Calculated properties

CsKAu2F8 [Imm2], on the lattice of CsRbAu2F8 by LDA => theoretical E_gap 2.4 eV
SnGaZn2Au4La2 [C222] by HSE06 => atomic volume 22 Å³/atom
GaPS2Se2 [C2] by r²SCAN => atomic volume 25 Å³/atom
Sc2Te3 [C2/c], at 2 GPa by HSE06 => atomic volume 29 Å³/atom [lab value: Sc2Te3 (Fddd) at ambient pressure: volume 29.41 Å³/atom (298 K, diffraction)]
ZnPt3V2 [P4/mmm] by PBEsol => lowest ω_opt(Γ) (< 0 if imaginary) 66.86 cm⁻¹
Tl2MgCaBrCl5 [P1], at 3 GPa by r²SCAN => ε(0) 12
PbMnTi [P63/mmc] by PBEsol (remark: doubtful) => lowest ω_opt(Γ) (< 0 if imaginary) 43.67 cm⁻¹
RhMo2Nb3 [P4/mmm] by rev-vdW-DF2 => DOS near EF (about ±0.2 eV) 0.692 states/eV per atom
SnLa2Te [R-3m] by HSE06 => atomic volume 35 Å³/atom
Zn2GeO4 [I-42m] by SevenNet-0+D3(BJ) (machine-learned potential) => enthalpy of formation -1.6 eV/atom
MgHgGe2As4 [I-4], -1.2% uniaxial strain along [001] by HSE06 => theoretical E_gap 0.6 eV
CuBa2O3 [Immm], -1.5% biaxial strain in the (001) plane by PBEsol => lowest ω_opt(Γ) (< 0 if imaginary) 90.23 cm⁻¹